At the MACE-MPA-0 (machine-learned potential) level, Li8SrCdB4O12 (P2/m) shows an atomic volume of 11 Å³/atom.

At the PET-MAD-S 1.6 (machine-learned potential) level, ScMg (Pm-3m) (at the lattice parameters of MgAg) shows an isotropic shear modulus μ (Hill approximation) of 42.26 GPa, a polycrystalline Young's modulus (Hill) of 111.8 GPa, a C11 of 124.8 GPa, a C12 of 95.73 GPa, a C44 of 83.24 GPa and a Hill-averaged Poisson ratio of 0.323.

At the SevenNet-l3i5 (machine-learned potential) level, GaAlAs2 (P4/mmm) shows an atomic volume of 19 Å³/atom.

At the WC level, Co2Ir (Immm) shows a mean density of states in a window of roughly ±0.4 eV centred on EF of 1.377 states/eV per atom and a largest local magnetic moment (spin contribution) of 1.391 μB.

According to r2SCAN, AlRbF4 (Pmmn) has a calculated density of 3.840 g/cm³, an avg. NN distance rNN of 1.973 Å, an a-axis length of 7.208 Å, a b-axis lattice constant of 7.222 Å, a length of lattice vector c of 6.262 Å and a minimum distance from Al to any other atom of 1.763 Å. Measurements on it find a = 7.207, b = 7.212, c = 6.24 Å (diffraction, on the paper's own axes).

At the HSE06@PBE level, Sn2LaKO6 (P4/mmm) (at a pressure of 2.5 GPa) shows a computed direct band gap of 3.510 eV.

At the LDA level, Zn3Cd2MgSe6 (P31m) (ε = +2.4% along [1-100], all other strain components zero) shows a hole eff. mass (directional harmonic avg.) of 0.251 m₀, a strain energy of 3.676 meV atom⁻¹ and an axial stress under uniaxial loading (tensile positive) of 2.018 GPa.

At the PBEsol level, hcp Y (P63/mmc) shows an a-axis length of 3.598 Å, a length of lattice vector c of 5.562 Å, a calculated density of 4.736 g/cm³ and an avg. NN distance rNN of 3.471 Å. In experiments on Y (P63/mmc), a = 3.65, c = 5.741 Å (hcp, 298 K) and the density is 4.472 g/cm³ (hcp, 298 K).